DFT results

half-Heusler ZrRuSb, (100) surface; r2SCAN+rVV10; γ_surf: 1.7 J m⁻²
NaCuNb2S4 (No. 166); BEEF-vdW; formation energy from the elements: -1.0 eV/atom
SrCuSb (No. 194), (10-10) surface; r2SCAN+rVV10; γ_surf: 0.9 J m⁻²
TbAcNi2Si4 (No. 38), (011) surface; RPBE (remark: on the Tb side of (011), nearest to Si); DFT-RPBE N2 dissociation barrier starting from the gas-phase molecule: 0.87 eV; RPBE activation energy for N2* dissociation: 1.19 eV; RPBE energy of the N2 dissociation transition state relative to the gas-phase molecule and clean surface: 0.87 eV; final-state energy EFS for N2 dissociation (adjacent fragments, RPBE): -0.70 eV
norbergite-type Al3BO6; BEEF-vdW; total magnetic moment per atom: 0.0 μB/atom
CaSnN2 (No. 166); HSE06; calculated minimum direct energy gap: 2.83 eV [observed: band gap = 2.3 eV (UV-vis diffuse reflectance)]
MgTe containing 10^17.65 Li atoms/cm³, grown at 680 °C and anion richness 1 (0 = anion-poor, 1 = anion-rich); VASP (PBEsol); log₁₀(p/cm⁻³): 16.75; log₁₀(solubility/cm⁻³): 20.91; supersaturation expressed as a chemical potential difference: -0.538 eV
LiSe (No. 225); GGA-PBE; atomic volume: 18 Å^3/atom
TiV2Fe5Ge2 (No. 166); r²SCAN; total magnetic moment per atom: 0.0 μB/atom
Ti–VO–Y complex (threefold O site) in polar-phase HfO2 for Δμ(O) = −4.5 eV; VASP (HSE06 single points, Freysoldt) (remark: Fermi level 2 eV below the conduction edge); energy cost of forming the defect: 1.87 eV
CaSnSe2 (No. 166); HSE06; calculated energy gap: 1.4 eV
IrPdCu6 (No. 225); r²SCAN; atomic volume: 12 Å^3/atom
GaAlO3 (No. 33); r²SCAN; high-frequency relative permittivity: 3.43; min. optical phonon freq. (Γ point): 89 cm^-1; highest zone-centre vibrational frequency including the LO shift: 855 cm^-1
NaBaPt (No. 194); GGA-PBE; calculated energy gap: 0.0 eV
Si: silicon with 1 B added and 3 Si removed, in charge state −2, structure f5aa0b; our DFT code (PBEsol); ΔE vs. initial structure: 0.13 eV
Al knocked out of AlAs at −0.3% strain; GGA-PBEsol; Ω_rel (pair): -6.12 Å^3